DFT results

r²SCAN+rVV10 run on CsAgHfTe3 (space group P21/m, #11) finished: atomic volume = 34 Å³/atom
optB86b-vdW run on IrPtSn2 (space group P-3m1, #164) finished: atomic volume = 20 Å³/atom
DFT (r2SCAN) run on LiCoAl2 (space group Fm-3m) finished: atomic volume = 12 Å³/atom
r²SCAN+rVV10 run on K13Ag2P5 (space group P63/mmc, #194) finished: atomic volume = 33 Å³/atom
DFT (r2SCAN) run on Zr4Nb4Si8Sb4Se3S (space group P4mm, #99) finished: atomic volume = 18 Å³/atom
DFT (r2SCAN) run on LiAgMgZn3Al2O8 (space group P2, #3) finished: atomic volume = 12 Å³/atom
DFT (r2SCAN) run on NbAgZn (space group Cmme, #67) finished: atomic volume = 17 Å³/atom
r²SCAN+U run on Cr5O12 (space group Pbcn, #60) finished: atomic volume = 12 Å³/atom
DFT (r2SCAN) run on WSeS (space group R3m, #160) finished: atomic volume = 20 Å³/atom
r²SCAN+rVV10 run on W2SeS3 (space group Pbcm, #57) finished: atomic volume = 19 Å³/atom
r²SCAN+U run on NaBaLaWO6 (space group P21, #4) finished: atomic volume = 14 Å³/atom
DFT (r2SCAN) run on Y3BiO6 (space group R-3, #148) finished: atomic volume = 16 Å³/atom
DFT (r2SCAN) run on LiCrHfS4 (space group Imma, #74) finished: atomic volume = 20 Å³/atom
HSE06+D3 run on Mg3CdTe4 (space group I-42m) finished: atomic volume = 32 Å³/atom
r²SCAN+rVV10 run on Y4PoTe5 (space group Fdd2, #43) finished: atomic volume = 35 Å³/atom
DFT (r2SCAN) run on Cs6CaGe8 (space group Pa-3, #205) finished: atomic volume = 45 Å³/atom
r²SCAN+rVV10 run on Sb4Se3S3 (space group P21/m, #11) finished: atomic volume = 26 Å³/atom
DFT (r2SCAN) run on VO2 (space group P4/nmm, #129) finished: atomic volume = 10 Å³/atom [measured: VO2 (P21/c): volume 9.79 Å³/atom (diffraction)]
DFT (r2SCAN) run on Y10Pt5Bi (space group I422, #97) finished: atomic volume = 25 Å³/atom
DFT (r2SCAN) run on ZrW4Al (space group P4/nmm, #129) finished: atomic volume = 17 Å³/atom
r²SCAN+rVV10 run on NaLi3TiTeSe3 (space group Pnma) finished: atomic volume = 25 Å³/atom
r²SCAN+rVV10 run on MgIn2S4 (space group Fd-3m, #227) finished: atomic volume = 22 Å³/atom [measured: volume 21.80 Å³/atom (diffraction)]
r²SCAN+rVV10 run on Co3SnBi (space group Pnma) finished: atomic volume = 16 Å³/atom
r²SCAN+rVV10 run on KRhSe2 (space group R-3m) finished: atomic volume = 22 Å³/atom
DFT (r2SCAN) run on KBaZrTaO6 (space group P4/nmm, #129) finished: atomic volume = 14 Å³/atom
r²SCAN+rVV10 run on Ir3AuBi8 (space group R-3, #148) finished: atomic volume = 25 Å³/atom
DFT (r2SCAN) run on Sr12Ge3SiO8 (space group P42/nmc) finished: atomic volume = 22 Å³/atom
DFT (r2SCAN) run on Ta3Fe4AlSb2 (space group P3m1, #156) finished: atomic volume = 15 Å³/atom
DFT (r2SCAN) run on HfCu6Zn2Al2Si2 (space group Immm) finished: atomic volume = 13 Å³/atom
DFT (r2SCAN) run on IrSn2 (space group Im-3m, #229) finished: atomic volume = 20 Å³/atom [measured: IrSn2 (Fm-3m): volume 21.22 Å³/atom (diffraction)]
DFT (r2SCAN) run on BeSiN2 (space group Pmc21, #26) finished: atomic volume = 8 Å³/atom [measured: BeSiN2 (Pna21): volume 8.36 Å³/atom (diffraction)]
hybrid DFT (HSE06) run on LaYI3Br3 (space group R3) finished: atomic volume = 48 Å³/atom